DFT results

formula	space group	case	measured	theory	remark	result
C4H10N2O4	P212121	-1.5% biaxial strain in the (001) plane, other dimensions held	-	rVV10	-	average electron effective mass 3.37 m_0
SrAuO2	Cmmm	-	-	r2SCAN	-	formation energy from the elements -1.64 eV atom⁻¹
In₃GaAl₂Sb₆	Pmm2	-	-	PET-MAD-S 1.6 (machine-learned potential)	without LO-TO splitting	top zone-centre optical mode 304 1/cm
W₂CoNi₂Si₄	P3m1	-	-	HSE06	-	average DOS within approximately ±0.2 eV of the Fermi level 0.215 states/eV per atom
Cr₄SiN₃	P6₃/mmc	cell parameters taken from Cr₄AlN₃	-	PBEsol+DMFT	-	maximum long-time d-shell magnetic moment in the paramagnetic phase 2.855 μ_B; largest instantaneous d-electron local moment 3.105 μ_B
BaIrPtO₆	P312	-	-	PBEsol	doubtful	cell volume per atom 15.0 Å³/atom
Mo3Co2NiSi3	P3m1	+2% uniaxial strain along [1-100]	-	AM05	-	average DOS within approximately ±0.2 eV of the Fermi level 0.606 states/eV per atom
Ge₃Si₇	Cm	-	-	PET-OMat-S (machine-learned potential)	-	lowest zone-center optical phonon frequency (negative if imaginary) 96.09 1/cm
Ca₃GeO	Imma	uniaxially strained by +1% along [100]	unstrained Ca3GeO (Pm-3m): volume 21.14 Å³/atom (diffraction)	r2SCAN	-	cell volume per atom 21.0 Å³/atom
Ti₄CrN₄	I4/m	(001) biaxial strain, ε = +3.6%	-	PBEsol+DMFT	-	maximum long-time d-shell magnetic moment in the paramagnetic phase 2.487 μ_B; largest instantaneous d-electron local moment 3.004 μ_B
TePCl	P3m1	-	-	DD-PBE0	-	calculated energy gap 1.40 eV
Ta₃Zn	Pm-3n	-	-	LDA (VWN)	-	calculated energy gap 0.00 eV
Sr₄Cr₂C	I4₁/amd	-	-	r2SCAN	not the ground state	mass per unit volume 3.284 g/cc; average nearest-neighbour interatomic distance 2.828 angstrom; cell length a 5.458 angstrom; c 31.68 angstrom; Cr-site bond length averaged over the 12 nearest neighbours 3.798 angstrom
WO3	Pbcn	-3% biaxial strain in the (001) plane, other dimensions held	unstrained WO3 (P21/c): electron mass 0.9 m_e (298 K, approximate value)	r2SCAN	doubtful: the result may have an error that comes from the set-up or the analysis	average electron effective mass 0.53 m_0
ThPb	Pm-3m	-	-	r2SCAN	doubtful	avg. Fermi velocity v_F 3.535 10⁵ m/s
NaCuCdS2	P3m1	at 4.5 GPa	-	LDA	doubtful: the gap is so narrow that the bands may be inverted	harmonic average of the effective mass of holes over crystal directions 0.200 m_0